Within DFT (r2SCAN), kotulskite (PdTe) (space group P63/mmc) (remark: without LO-TO splitting) is found to have a top optical phonon of 166 cm⁻¹. Within DFT (r2SCAN), Ga-I is found to have a density of states within about 0.2 eV of the Fermi level of 0.180 states/eV per atom, a Drude plasma energy (mean over directions) of 5.613 eV and a resistivity times mean free path, ρλ (mean over directions) of 19.83 10⁻¹⁶ Ω m². HfZr2NbN4 (space group I-4m2) was studied in DFT (PBEsol), where its lowest optical phonon at the zone centre (negative if imaginary) equals 144.7 cm⁻¹, its resistivity from phonons at 300 K (in the basal plane) equals 25.05 μΩ cm, its resistivity from phonons at 300 K (along c) equals 27.12 μΩ cm, its electron-phonon coupling constant λ equals 1.368 and its electrons' mean free path at 300 K equals 2.886 nm. As measured, KTaO3 (Pm-3m) has a volume of 12.69 Å³/atom (298 K, diffraction). KTaO3 (space group Pm-3m, no. 221) was studied in LAK, where its volume equals 12.9 Å³ per atom. Li2AuGe (space group F-43m) was studied in PET-OMAD-S (machine-learned potential), where its shear modulus (Hill average) equals 30.76 GPa, its Young's modulus (Hill average) equals 80.53 GPa, its elastic constant C11 equals 82.79 GPa, its elastic constant C12 equals 64.15 GPa, its elastic constant C44 equals 64.41 GPa and its Poisson's ratio (Hill average) equals 0.309. As measured, unstrained AlP (zincblende, F-43m) has a smallest direct gap of 3.63 eV (at zone centre, extrapolated to 0 K). Within DFT (LDA), zinc blende AlP (+2% strain along the [111] axis, no transverse cell relaxation) is found to have a calculated smallest direct gap of 2.798 eV. Within DFT (PBEsol), GeSiO4 (space group Cmmm, no. 65) (using the SnSiO4 cell parameters) is found to have a mean distance to the nearest neighbour of 1.891 Å and a mean distance from the Ge site to its 6 nearest neighbours of 1.975 Å. Within DFT (LDA), Na3LiO2 (space group Pn-3m, no. 224) (remark: doubtful: the cell and its end members may not have kept one structure) is found to have an energy of mixing from Li2O and Na2O in the Fm-3m structure of 85.31 meV/atom. CdHg3S4 (space group P-43m, no. 215) was studied in PET-OMAD-S (machine-learned potential), where its bulk modulus equals 59 GPa. Experiment gives TaC (Fm-3m) a volume of 11.04 Å³/atom (diffraction). WC-type TaC (space group P-6m2, no. 187) was studied in DFT (r2SCAN), where its volume equals 11.5 Å³ per atom. beta-BaCu2S2 (-1.5% biaxial strain parallel to (001)) was studied in DFT (PBEsol), where its energy relative to the unstrained cell equals 4.605 meV/atom. Within DFT (r2SCAN), TiVRu2 (space group Fm-3m, no. 225) (remark: doubtful) is found to have a density of states within about 0.4 eV of the Fermi level of 0.850 states/eV per atom. TiAgAl2 (space group P4/mmm) was studied in DFT (PBEsol), where its bulk modulus equals 120 GPa. Experimentally, CoAl (Pm-3m) has a Young's modulus of 294 GPa (B2). Within DFT (LDA), B2 CoAl (space group Pm-3m) is found to have a density of states within about 0.2 eV of the Fermi level of 0.399 states/eV per atom, a mean Fermi velocity of 3.389 10⁵ m/s, a shear modulus (Hill average) of 126.5 GPa, a Young's modulus (Hill average) of 315.4 GPa, an elastic constant C11 of 324.4 GPa and an elastic constant C12 of 149.5 GPa. Within DFT (r2SCAN), TaNb2 (space group Fd-3m, no. 227) is found to have a volume of 18.5 Å³ per atom. TiHfCP (space group P3m1) was studied in PET-MAD-S 1.6 (machine-learned potential), where its bulk modulus equals 167 GPa.